1. L10 FeNi: DFT (PBEsol) volume 10.8 Å^3/atom; vs expt.: volume 11.49 Å³/atom (diffraction)
2. zinc-blende SiGe in F-43m: DFT (PBEsol) volume 21.4 Å^3/atom
3. CaClSTl in R3m: rev-vdW-DF2 volume 27.7 Å^3/atom
4. Ti$_3$Cu$_2$AgS$_8$ (titanium copper silver sulfide) in R-3m: HISS+SOC volume 18.4 Å^3/atom
5. Sc2BiO2 in I4/mmm: MACE-MPA-0 (machine-learned potential) volume 17.3 Å^3/atom
6. Co-Cu-Sn compound CoCu$_5$Sn$_6$ in R-3: DFT (r2SCAN) volume 18.2 Å^3/atom
7. CdPbO3 in R-3: DFT (PBEsol) volume 13.9 Å^3/atom
8. Ti2NiP in P21/m: MACE-MPA-0 (machine-learned potential) volume 13.8 Å^3/atom
9. HfTiN2 in P63/mmc: DFT (r2SCAN) volume 10.7 Å^3/atom
10. ordered CdS$_{0.8}$Se$_{0.2}$ in I-4: PET-MAD-S 1.6 (machine-learned potential) volume 26.0 Å^3/atom
11. Ni3Fe in R-3m: PET-OMat-S (machine-learned potential) volume 11.0 Å^3/atom; vs expt.: Ni3Fe (Pm-3m): volume 11.14 Å³/atom (diffraction)
12. tetragonal SrZrO3 in I4/mcm: TM volume 14.0 Å^3/atom; vs expt.: SrZrO3 (Pnma): volume 13.79 Å³/atom (diffraction)
13. As$_4$Cu$_4$Ge$_3$SiZr$_4$ in I-42m: DFT (r2SCAN) volume 16.5 Å^3/atom
14. Mg4CdGeS4Te2 in Cm: PET-MAD-S 1.6 (machine-learned potential) volume 21.4 Å^3/atom
15. ordered Sr$_2$Al$_{0.5}$Ga$_{2.5}$ in Amm2: PET-OMAD-S (machine-learned potential) volume 27.3 Å^3/atom
16. KH2NiPO5 in Pmn21: SevenNet-l3i5 (machine-learned potential) volume 11.2 Å^3/atom
17. Ge$_2$Se$_2$SnTe in Cmc2$_1$: PET-OMat-S (machine-learned potential) volume 28.6 Å^3/atom
18. BrCsF in I4/mmm: r²SCAN+D4 volume 30.5 Å^3/atom
19. InAlSe2 in C2/c: hybrid DFT (HSE06) volume 28.0 Å^3/atom
20. Au-Zn compound Au$_2$Zn$_3$ in P-3m1: DFT (PBEsol) volume 16.9 Å^3/atom
21. Ca-Ag-Zn compound Ca$_2$Ag$_2$Zn in C2/m: DFT (r2SCAN) volume 23.7 Å^3/atom
22. Ga-Pt-Ag compound GaPtAg$_6$ in P4/mmm: PET-MAD-S 1.6 (machine-learned potential) volume 16.9 Å^3/atom
23. Be$_3$S$_3$TeZn in R3m: PET-MAD-S 1.6 (machine-learned potential) volume 17.5 Å^3/atom
24. Ce-Y-Ag-In compound Ce$_3$YAg$_8$In$_4$ in Pm-3m: PET-OMat-S (machine-learned potential) volume 22.4 Å^3/atom
25. PbSb2O6-type CaSb2O6 in P-31m: MACE-MPA-0 (machine-learned potential) volume 13.9 Å^3/atom; vs expt.: volume 13.27 Å³/atom (294 K, diffraction)
26. In$_4$SSb$_4$Se$_3$ in Cm: HSE06+D3 volume 33.3 Å^3/atom
27. Ca-Mg-Cu compound CaMg$_2$Cu$_2$ in C2/m: SevenNet-l3i5 (machine-learned potential) volume 21.7 Å^3/atom
28. Li$_2$SrSnSe$_4$ (lithium strontium tin selenide) in I-42m: DFT (PBEsol) volume 24.7 Å^3/atom
29. La-Cu compound LaCu$_3$ in P6$_3$/mmc: BEEF-vdW volume 19.6 Å^3/atom
30. HfTiO4 in I41md: SevenNet-0 (machine-learned potential) volume 11.7 Å^3/atom
31. Pt-Ag compound PtAg$_2$ in P2/m: r²SCAN+SOC volume 16.4 Å^3/atom
32. Y7CoIrTe2 in #8: DFT (PBEsol) volume 25.5 Å^3/atom